PBEsol+SOC predicts that the (010) surface plane of CoAgF4 (space group Cmmm) (film thickness 3.6 Å) (remark: not the ground state; doubtful: it includes the strain energy of another functional's geometry) has a surface energy of 0.20 J m-2.
r²SCAN+D4 predicts that S substituting for O (4-fold site) in K2Al2O3F2 (space group C2/m) (1 in 12) (remark: doubtful: it includes the strain energy of another functional's geometry) has a ΔE_sub of 3.28 eV.
AM05 gives a neutral Ag-on-Cu antisite (next to 2 Ag, 6 Cu and 4 Pd) in Cu5AgPd2 (space group I4/mmm) (supercell of 32 atoms) an electronic DOS in a window of about ±0.4 eV centered on the Fermi energy of 0.331 states/eV per atom.
LDA predicts that the (001) surface plane of OsSrO3 (space group C2/m) (film thickness 12.3 Å) has an electron affinity χ of 3.95 eV.
PBEsol gives a neutral vacant Ni site (site 2 of 2) in Ni4CoSi10 (space group C2/m) (45-atom supercell, referenced to the pure elements) a ΔE_f of 2.65 eV.
B3LYP gives a neutral vacant O site in CoAuO2 (space group R-3m) (supercell of 28 atoms) a calculated largest gap near E_F of 1.971 eV and a calculated energy gap between occupied and unoccupied states of 1.971 eV.
r2SCAN predicts that the neutral F interstitial in Cd2Pb2S3Te (space group P1) (32-atom supercell, referenced to the pure elements) has a ΔE_f of -2.48 eV.
r2SCAN predicts that a Ge-on-C substitution (site 1 of 2) in ZnSrC2N4 (space group P21/m) (substitution level 1/8) has a ΔE_sub of 3.27 eV.
PBEsol predicts that an In-on-Ge substitution (next to 1 Ge, 4 Si, 1 V and 4 W) in W2VGe3Si3 (space group I4mm) (substitution level 1/12) has an electronic DOS in a window of about ±0.4 eV centered on the Fermi energy of 0.304 states/eV per atom.
optB86b-vdW predicts that orthorhombic CuGeO3 (space group Pmma) (remark: not the ground state) has a calculated energy gap between occupied and unoccupied states of 0.000 eV.
rMS-RPBEl gives a Pt-on-Pd substitution (site 2 of 3) in Pd5Nb (space group C2/m) (20% Pt-doped) an electronic DOS in a window of about ±0.4 eV centered on the Fermi energy of 0.796 states/eV per atom.
HSE06 predicts that Mn2CrSrF8 (space group Cmmm) (remark: not the ground state) has a cell parameter a of 7.058 angstrom, a b of 7.440 angstrom, a lattice parameter c of 6.786 angstrom, a D_calc of 3.741 g/cc, an avg. NN distance r_NN of 2.108 angstrom and a shortest interatomic distance of 2.022 angstrom.
HSE12s gives the (110) surface plane of IrFr3F6 (space group Fm-3m) (film thickness 10.2 Å) an electron affinity χ of 1.81 eV.
PBEsol gives In substituting for Pd in MgSc4PdCu2 (space group R-3m) (1 in 4) a ΔE_sub of 1.14 eV.
LDA gives In3Pt2 (space group P-3m1) an electronic DOS in a window of about ±0.4 eV centered on the Fermi energy of 0.236 states/eV per atom.
r2SCAN gives Br on a lattice site in c-silicon (substitution level 1/54) a cell parameter a of 5.460 angstrom, an average bond length at the dopant site (4 nearest neighbors) of 2.696 angstrom and a volume change per atom of 0.800 %.
r2SCAN predicts that a Bi-on-Ta substitution in wolframite-type gallium tantalate (space group P2/c) (substitution level 1/8) has a calculated largest gap near E_F of 2.678 eV and a calculated energy gap between occupied and unoccupied states of 2.678 eV. Experimentally, undoped GaTaO4 (P2/c) has a band gap of 4.61 eV (powder, diffuse reflectance).
PBEsol predicts that a neutral vacant Al site (site 2 of 2) in Al4Ga3N7 (space group C2/m) (42-atom supercell, referenced to the pure elements) has a ΔE_f of 7.14 eV.
PET-OMat-S (machine-learned potential) predicts that Pt2Rh2Ti3 (space group C2/m) has a Hill shear modulus of 59.59 GPa, a Hill-averaged Young's modulus of 161.6 GPa, a Poisson's ratio from the Hill-averaged bulk and shear moduli of 0.356, a v_L (polycrystal) of 4.824 km s⁻¹, an aggregate shear-wave velocity V_S of 2.281 km s⁻¹ and a Debye temperature (elastic) of 307.7 K.
rVV10 gives InAlTe2S (space group Cm) a formation energy of -0.47 eV/atom.
revTPSS gives Mo4WNb3 (space group P4/mmm) an electronic DOS in a window of about ±0.4 eV centered on the Fermi energy of 0.580 states/eV per atom.
DD-r²SCANH predicts that a Cs-on-Ba substitution in barium titanate (BaTiO3) (space group P21/m) (substitution level 1/6) has a calculated energy gap between occupied and unoccupied states of 4.330 eV, a net spin magnetic moment per cell of 1 μ_B and a highest spin magnetic moment among all atomic sites of 0.726 μ_B.
LDA predicts that the (11-20) surface plane of In3NiPd (space group P-3m1) (film thickness 6.7 Å) has a WF of 4.45 eV.
r2SCAN predicts that neutral interstitial Sn in SnCdK2 (space group Cmcm) (supercell of 32 atoms) has a calculated energy gap between occupied and unoccupied states of 0.123 eV.